Simulation summary

Crystal; Space group; System; Functional; Remark; Result; measured
Ba2CrSbSO5; I4mm; -; SevenNet-0 (machine-learned potential); -; "c44 53.86 GPa; Poisson's ratio ν_H in the Hill approximation 0.276; polycrystalline longitudinal sound velocity 5.646 km/s; transverse elastic wave velocity in the polycrystal 3.140 km/s; Debye temperature (elastic) 419.3 K"; -
CsRbK2Au2Sb2; Pm; -; HSE06 hybrid DFT; doubtful: it includes the strain energy of another functional's geometry; enthalpy of mixing ΔH_mix from the Ama2 end members RbKAuSb and CsKAuSb -0.143 meV per atom; -
vanadium ditelluride; P-6m2; -; rVV10; -; atomic volume 27 Å³ per atom; VTe2 (C2/m): volume = 24.47 Å³/atom (diffraction)
AgTlGeBr6; P312; -; BLYP; doubtful: the gap is so narrow that the bands may be crossed or inverted; calculated E_g (direct) 0.160 eV; -
Sn2GeSTe2; P3m1; -; HSEsol; -; calculated E_g (direct) 0.658 eV; -
In4AlN2As3; R3m; -; SevenNet-l3i5 (machine-learned potential); -; min. optical phonon freq. at Γ (imag. as negative) 29.59 cm-1; -
HfMnAu4; P4/mmm; -; HSE12s; -; "near-Fermi-level density of states (DOS, window half-width ≈ 0.2 eV) 0.273 states/eV per atom; near-E_F spin polarization 13.47 %; shear modulus (VRH average) 43.21 GPa; Hill-averaged Young's modulus 117.3 GPa; c11 158.0 GPa; c12 141.2 GPa"; -
Ca4B2O6BrCl; P3m1; -; r2SCAN meta-GGA; -; average electron effective mass 0.53 m_0; -
BaRaSe2; Pmmm; 3 + 3 superlattice; GAM; -; static ε_r 15; -
Sn6SiO8; F-43m; -; DFT (PBEsol); -; average electron effective mass 0.45 m_0; -
Ti2WB2; P4/mbm; -; PET-MAD-S 1.6 (machine-learned potential); without LO-TO splitting; highest optical phonon frequency at Γ 627 cm-1; -
Ag2GaBSSe3; P1; +2% biaxial strain in the (001) plane; DD-RSH-CAM; -; calculated band gap E_g 2.4 eV; -
Ni4GaAs3; P-6m2; -; PET-OMat-S (machine-learned potential); -; compression modulus 135 GPa; -
Cu2MnSnSSe3; Cm; -; DFT (PBEsol); without LO-TO splitting; highest optical phonon frequency at Γ 308 cm-1; -
Na2In3Br5; C2/m; -; LAK; -; calculated E_g (direct) 2.265 eV; -
GaB2P2Sb; P3m1; -; HSE06 hybrid DFT; doubtful: it includes the strain energy of another functional's geometry; enthalpy of formation 0.0 eV per atom; -